First-principles data

We ran PET-MAD-S 1.6 (machine-learned potential) on Rh$_{7}$Ga (Fm$\bar{3}$m, No. 225) (uniaxial strain ε = +2.4% along [001]) and found that its ΔE vs. the undeformed cell is 5.497 meV atom⁻¹ and its uniaxial stress σ (positive in tension) is 5.407 GPa. When RhTeS$_{2}$ (C2/m, No. 12) is calculated with PET-OMat-S (machine-learned potential), the lowest zone-centre optic mode frequency (negative when imaginary) is 63.96 cm-1. We ran BEEF-vdW on W$_{3}$Pt (P2/m, No. 10) and found that its volume per atom is 16 Å³ per atom. We ran DFT (PBEsol) on c-boron nitride (applied [110]–[001] shear of +0.75%) and found that its ΔE vs. the undeformed cell is 0.469 meV atom⁻¹ and its shear stress is 3.417 GPa. When Mg$_{4}$Sn$_{3}$GeP$_{8}$ (P1, No. 1) is calculated with DFT (PBEsol), the aggregate shear-wave velocity V$_{S}$ is 2.800 km s⁻¹ and the Debye temperature from elastic constants is 322.9 K. We ran MACE-MPA-0 (machine-learned potential) on Si$_{2}$GeO$_{6}$ (Cc, No. 9) and found that its formation energy referenced to the C2/c phases of SiO$_{2}$ and GeO$_{2}$ is 7.843 meV atom⁻¹. We ran DFT (PBEsol) on Y$_{2}$Mn$_{3}$RuSi$_{4}$ (C222, No. 21) (remark: doubtful: it relaxed to a cell whose proportions differ from the given one's by over 8%) and found that its enthalpy of formation is -0.7 eV/atom. When unstrained ZnTe (F-43m) is measured, the thermal conductivity is 18 W/(m K) (300 K) and the thermal conductivity is 0.18 W/(cm K), or 18 W/(m K) (300 K, lattice part). When unstrained ZnTe (cubic, F-43m) is measured, the thermal conductivity is 0.18 W/(cm K), or 18 W/(m K) (300 K). We ran r2SCAN meta-GGA on wurtzite zinc telluride (P6$_{3}$mc, No. 186) (applied [0001]–[1$\bar{1}$00] shear of +2.25%) and found that its κ$_{l}$,avg (300 K) is 15.10 W m-1 K-1, its lattice contribution to the thermal conductivity normal to the c axis at 300 K is 15.36 W m-1 K-1, its κ$_{ph}$ ∥ c at 300 K is 14.59 W m-1 K-1 and its isotopically pure lattice thermal conductivity κ$_{pure}$ at 300 K, averaged over x, y and z is 15.65 W m-1 K-1.